We ran HSE06+D3(BJ) on HfZrSnS6 (space group P312, #149) (in the HfZrSnSe6 lattice) and found that its calculated energy band gap is 1.2 eV.
We ran HSE06+D3(BJ) on InAlTe3 (space group Cmc21, #36) (remark: without LO-TO splitting) and found that its highest phonon wavenumber at q = 0 (without LO–TO splitting) is 361 cm^-1.
We ran r2SCAN+D3(BJ) on beta-indium monoselenide (-1% uniaxial strain parallel to [1-100]) and found that its lowest zone-center optical phonon frequency (negative if imaginary) is 16.39 cm^-1.
We ran PET-OMat-S (machine-learned potential) on barium orthosilicate (space group I4/mmm, #139) and found that its atomic volume is 15 Å³ per atom. Experimentally, Ba2SiO4 (Pnma) has a volume of 15.84 Å³/atom (diffraction).
When ordered PbSe0.5Te0.5 (space group P4/nmm, #129) (+2.4% (001) biaxial strain) is calculated with HISS, the atomic volume is 33 Å³ per atom.
We ran HSE03 on B1 zinc(II) oxide (under +1.8% shear between [110] and [001]) and found that its calculated smallest valence-to-conduction band gap at the same k-point is 3.550 eV. Measurements on unstrained ZnO (P63mc) find a band gap of 3.2 eV (300 K).
We ran HSE06 hybrid DFT on β-silicon nitride (space group P63/m, #176) and found that its calculated energy band gap is 5.8 eV. Measurements on Si3N4 (amorphous) find a band gap of 5.0 eV (298 K).
We ran DFT (PBEsol) on Cd3HgSb4As2P2 (space group Cm) and found that its K0 is 43 GPa.